Calculated properties

crystal; space group; system; lab value; theory; remark; average volume per atom [A^3/atom]
FeSi2; P6/mmm; -; FeSi2 (P4/mmm): volume = 12.47 Å³/atom (diffraction); PBEsol; doubtful; 11.8
CoInMnO4; C2/c; -; -; PBE+U; -; 12.1
Hf2Zr3N5; R-3m; (0001)-plane biaxial strain: +1.5%; -; PBE; -; 12.2
Sn4SSe5Te2; P3m1; -; -; PBE+D3(BJ); -; 26.3
Co3NiCu4; C2; (100)-plane biaxial strain: +1%; -; MACE-MPA-0 (machine-learned potential); -; 11.6
WSe3; P4/mbm; (001)-plane biaxial strain: +0.75%; -; PBE+D3(BJ); -; 33.9
CdZn5S6; P3m1; +3% biaxial strain in the (0001) plane; -; PBE; -; 22.0
CaMgZnN2; P2/c; -; -; PBE; -; 13.0
Sn2GeSeTe2; P3m1; (0001)-plane biaxial strain: -0.5%; -; PET-MAD-S 1.6 (machine-learned potential); -; 29.9
InS; R3m; -; InS (Pnnm): volume = 23.29 Å³/atom (diffraction); CHGNet 0.3.0+D3(BJ) (machine-learned potential); -; 26.1
In2GaNAs2; P3m1; -; -; MACE-MPA-0 (machine-learned potential); -; 22.6
BiGeSbTe4; I-4m2; -; -; LDA; -; 31.2